DFT results

B6N5P (R32) was studied in r²SCAN, where its calculated smallest direct gap equals 2.352 eV.
GeBi3SbTe7 (P3m1) was studied in HSEsol, where its calculated smallest direct gap equals 0.589 eV.
LaSrRbTeO6 (F-43m, no. 216) (+0.8% (111) biaxial strain) was studied in HSE06@PBE (remark: doubtful: the cells may differ in a second way, such as a distortion that only some of them made, so their differences needn't come from the stated change), where its calculated smallest direct gap equals 4.855 eV.
Within HSE03, CdK2H2Br2 (P4/mmm, no. 123) is found to have a calculated smallest direct gap of 3.520 eV.
GaCu2BS4 (I-4, no. 82) was studied in GGA-PBE, where its calculated smallest direct gap equals 1.618 eV.
In2S3 (R-3m, no. 166) was studied in GW (G0W0 from PBE), where its calculated smallest direct gap equals 1.593 eV. As measured, In2S3 (β, I41/amd) has a smallest direct gap of 2.0 eV (300 K, optical).
Zn6MgO7 (C2/m, no. 12) was studied in PBE0@PBE, where its calculated smallest direct gap equals 3.773 eV.
Within DFT-LDA, ordered Sc0.75In0.25N (C2/m, no. 12) (-1.5% (001) biaxial strain) is found to have a calculated smallest direct gap of 0.839 eV.
Y2AsPO8 (I-4m2, no. 119) was studied in GGA-PBEsol, where its calculated smallest direct gap equals 4.217 eV.
Within DFT-LDA, Al2SeS (R3m) (at 3 GPa) is found to have a calculated smallest direct gap of 2.280 eV.
beta-MoHg2O4 (ε_[001] = +0.8%, uniaxial) was studied in r2SCAN+rVV10, where its calculated smallest direct gap equals 2.106 eV.
Within GGA-PBEsol, Y3AlO6 (R3) (-3.6% uniaxial strain along [11-20]) is found to have a calculated smallest direct gap of 4.845 eV.
ZrSrO3 (R3m, no. 160) was studied in GW (G0W0 from PBE), where its calculated smallest direct gap equals 5.440 eV.
Within RPBE, ordered Rb0.5Li0.5TaO3 (P4/mmm, no. 123) is found to have a calculated smallest direct gap of 2.289 eV.
Mo2Se3Te (Pmn21) was studied in HSE06@PBE, where its calculated smallest direct gap equals 1.226 eV. When Mo2Se3Te (alloy, P63/mmc) is measured, the optical gap is 1.42 eV (1 layer, photoluminescence peak).
Within DFT-LDA, rutile ZnF2 (P42/mnm) (+1.5% uniaxial strain along [001]) is found to have a calculated smallest direct gap of 3.279 eV. Measurements on unstrained ZnF2 (P42/mnm) find a band gap of 7.0 eV.